First-principles data

[DFT (r2SCAN)] Rh2CoGa (Fm-3m), (110) surface: surface energy = 1.84 J/m²
[hybrid DFT (HSE06)] BaNaO6ReTa (F-43m): cell volume per atom = 12.7 A^3/atom
[r2SCAN+rVV10] As4BeCdSn2 (102) (I-42m): ionization energy = 5.21 eV
[r2SCANh] HfO6SrTa2 (Pmmm): formation energy from the elements = -3.16 eV per atom
[r2SCAN+rVV10] Bi4C3Sc (P3): magnetization M = 0.00 μB per atom
[hybrid DFT (HSE06)] scheelite-type ScVO4 (I41/a): calculated Eg^dir = 3.98 eV [experiment: ScVO4 (I41/amd): optical gap 3.49 eV (77 K, lowest band of the luminescence excitation spectrum)]
[r2SCAN+rVV10] 1T-GeS2 (P-3m1): calculated band gap = 0.93 eV [experiment: GeS2 (amorphous): optical gap 3.07 eV]
[DFT (r2SCAN)] Cr3Ni3Pd (Cmmm): formation energy from the elements = -0.01 eV per atom
[DFT (r2SCAN)] PdGaAl (R-3m): ρ = 6.56 g/cm^3, E_hull (compound itself excluded from the hull) = 78 meV atom⁻¹, cohesive energy of the solid = 4.05 eV per atom, DOS(EF) = 0.36 per eV per atom
[r2SCAN+rVV10] Cr2Ga (P-3m1), (10-11) surface: surface energy = 1.83 J/m²
[r2SCAN+rVV10] Fe3Se5Ta (P2_1/m): ρ = 6.44 g/cm^3, E_hull (compound itself excluded from the hull) = 24 meV atom⁻¹, cohesive energy of the solid = 4.61 eV per atom, DOS(EF) = 0.19 per eV per atom
[DFT (r2SCAN)] CaMgCu4 (F-43m), (110) surface: work function φ = 3.57 eV
[DFT (r2SCAN)] Ge2TcO6 (P1): rigidity modulus = 122 GPa, Young's modulus = 312 GPa
[DFT (PBEsol)] LiRh2O4 (Fd-3m): magnetization M = 0.12 μB per atom
[r2SCAN+U] AcCuO3 (Pm-3m): largest local moment = 0.75 μ_B, net magnetization = 0.00 T, energy change from FM to the most stable non-FM ordering = -119 meV per magnetic atom
[DFT (r2SCAN)] anatase-type O2Zr: bulk modulus K = 185 GPa [experiment: O2Zr (phase not stated): bulk modulus 212 GPa]
[r2SCAN+rVV10] Sn2Ge2Sb5 (P-3m1): ρ = 6.15 g/cm^3, E_hull (compound itself excluded from the hull) = 24 meV atom⁻¹, cohesive energy of the solid = 3.21 eV per atom, DOS(EF) = 0.03 per eV per atom
[DFT (r2SCAN)] Ag3Ge3P6Sn2 (110) (I-43m): surface energy = 0.87 J/m²
[DFT (r2SCAN)] Pt4Sb4Zr3 (Pc): magnetization M = 0.00 μB per atom
[DFT (r2SCAN)] CW9 (Amm2): magnetization M = 0.00 μB per atom
[DFT (r2SCAN)] Hf3Mo2N3 (I4/mmm): formation energy from the elements = -1.48 eV per atom
[DFT (r2SCAN)] Co2O6ScY (P31m): ρ = 5.10 g/cm^3, E_hull (compound itself excluded from the hull) = 128 meV atom⁻¹, cohesive energy of the solid = 5.94 eV per atom
[r2SCAN+rVV10] Y2GeS (R-3m): cell volume per atom = 23.4 A^3/atom
[r2SCAN+rVV10] Nb4S5 (R3m): rigidity modulus = 57 GPa, Young's modulus = 141 GPa